ScAlN2 (space group P4/mmm) by PBE => calculated E<sub>g</sub> 0.67 eV
trigonal Ga<sub>6</sub>As<sub>2</sub>PSb<sub>3</sub> (space group P31m, trigonal) by LDA => calculated E<sub>g</sub> 0.00 eV
monoclinic MgHgO<sub>2</sub> (space group C2, monoclinic) by mBJ => calculated E<sub>g</sub> 1.25 eV
tetragonal GaAl<sub>4</sub>AsP<sub>4</sub> (space group I-4, tetragonal) by HSE06@PBE => calculated E<sub>g</sub> 2.25 eV
YAlGe (space group Cmcm), (010) surface, 15.5 Å film by PBE => calculated E<sub>g</sub> 0.00 eV
NbRu2Al (space group Fm-3m), (110) surface, 6.4 Å film by r2SCAN => calculated E<sub>g</sub> 0.00 eV
monoclinic NiCu<sub>6</sub> (space group C2/m, monoclinic), (100) facet, 4.1 Å slab by LDA => calculated E<sub>g</sub> 0.00 eV
4H-tin(IV) sulfide, freestanding sheet, 2-layer-thick film by r2SCAN+D3(BJ) => calculated E<sub>g</sub> 1.86 eV; vs expt.: bulk SnS2 (4-layer polytype, P63mc): band gap 2.22 eV (optical absorption)
orthorhombic Zn<sub>3</sub>CdS<sub>2</sub>Se<sub>2</sub> (space group Fmm2, orthorhombic) by PBE+D3(BJ) => calculated E<sub>g</sub> 1.18 eV
orthorhombic MoGeO<sub>4</sub> (space group Cmmm, orthorhombic), (010) facet, 10.1 Å slab by AM05 (remark: not the ground state) => calculated E<sub>g</sub> 0.00 eV
SrNiO2 (space group Cmcm), (001) surface, 7.4 Å film by PBEsol => calculated E<sub>g</sub> 0.20 eV
cubic silver(I) oxide, (111) facet, 8.3 Å slab by HSE06 => calculated E<sub>g</sub> 1.48 eV; vs expt.: bulk Ag2O (Pn-3m): band gap 1.35 eV (approximate)
Pt3SSe4Te, 2D sheet by PBE => calculated E<sub>g</sub> 1.09 eV
tetragonal SrCu<sub>2</sub>As<sub>2</sub> (space group I4/mmm, tetragonal), (101) facet, 7.7 Å slab by PBEsol => calculated E<sub>g</sub> 0.00 eV; vs expt.: bulk SrCu2As2 (I4/mmm): band gap 0 eV (metallic, no gap)
TiNbGa2 (space group Pmmm), (110) surface, 4.5 Å film by PW91 => calculated E<sub>g</sub> 0.00 eV
Cs2SnF6 (space group P-3m1), (11-20) surface, 6.3 Å film by HSE06@PBE => calculated E<sub>g</sub> 7.71 eV
SnGe4C (space group P3m1), (11-20) surface, 5.8 Å film by PBE => calculated E<sub>g</sub> 0.00 eV
rhombohedral InAlO<sub>3</sub> (space group R3c, rhombohedral) by RPBE => calculated E<sub>g</sub> 2.41 eV
2H-WS2 (space group P63/mmc), sheet, 1 layer by r2SCAN => calculated E<sub>g</sub> 2.01 eV; vs expt.: WS2 (2H monolayer, P63/mmc): optical gap 2.02 eV (monolayer, film, 80 K, photoluminescence)
monoclinic ZrSnS<sub>4</sub> (space group P2/m, monoclinic) by B3LYP => calculated E<sub>g</sub> 1.13 eV
monoclinic In<sub>3</sub>P<sub>2</sub>As (space group Cm, monoclinic) by HSEsol => calculated E<sub>g</sub> 0.73 eV
rhombohedral Al<sub>4</sub>As<sub>3</sub>Sb (space group R3m, rhombohedral) by HSE06 => calculated E<sub>g</sub> 1.38 eV
D023 zirconium trialuminide, (100) facet, 10.0 Å slab by BLYP => calculated E<sub>g</sub> 0.00 eV; vs expt.: bulk ZrAl3 (tetragonal, I4/mmm): band gap 0 eV (a metal, no gap)
rhombohedral TaS<sub>2</sub> (tantalum(IV) sulfide) (space group R-3m, rhombohedral), freestanding sheet, 1 ML by LDA => calculated E<sub>g</sub> 0.00 eV
ScGeBiTe4 (space group R3m) by WC => calculated E<sub>g</sub> 0.64 eV
NaCl (table salt), (110) facet, 18.1 Å slab by WC => calculated E<sub>g</sub> 4.35 eV; vs expt.: bulk NaCl (Fm-3m): band gap 8.75 eV (at an uncertain temperature)
tetragonal CeFeCoP<sub>2</sub> (space group I-4m2, tetragonal), (100) facet, 3.7 Å slab by PBE (remark: doubtful) => calculated E<sub>g</sub> 0.00 eV
orthorhombic Bi<sub>2</sub>TaSbO<sub>8</sub> (space group Immm, orthorhombic) by HSEsol => calculated E<sub>g</sub> 1.25 eV
W2Ag (space group Fmmm), (001) surface, 13.9 Å film by LDA => calculated E<sub>g</sub> 0.00 eV
monoclinic HfZrO<sub>4</sub> (HZO) (space group P2<sub>1</sub>/m, monoclinic), (010) facet, 5.4 Å slab by HSE06 => calculated E<sub>g</sub> 4.61 eV
triclinic Y<sub>2</sub>ScAl<sub>5</sub>N<sub>8</sub> (space group P1, triclinic) by LDA => calculated E<sub>g</sub> 1.08 eV
orthorhombic Ge<sub>2</sub>SeTe (space group Pmc2<sub>1</sub>, orthorhombic), freestanding sheet, 2-layer-thick film by rev-vdW-DF2 (remark: doubtful: the cells may differ in a second way, such as a distortion that only some of them made, so their differences needn't come from the stated change) => calculated E<sub>g</sub> 0.50 eV